DFT results

Task: estimate the HSE06 result for SnSe (space group Fmm2) (at 2 GPa).
Answer: calculated band-gap energy 0.00 eV
When SnSe (orthorhombic GeS type, Pnma) at ambient pressure is measured, the band gap is 0.9 eV.

Q: What does TPSSh give for V2S5 (space group P21/m) (under biaxial strain of +1% in the (001) plane)?
A: The calculated band-gap energy is 0.38 eV.

Task: estimate the PBEsol result for ZrSH2 (space group R3m).
Answer: calculated band-gap energy 0.00 eV

Q: What does GW (G₀W₀@r²SCAN) give for B4N3P (space group Cm) (under biaxial strain of -0.5% in the (001) plane)?
A: The calculated band-gap energy is 1.97 eV.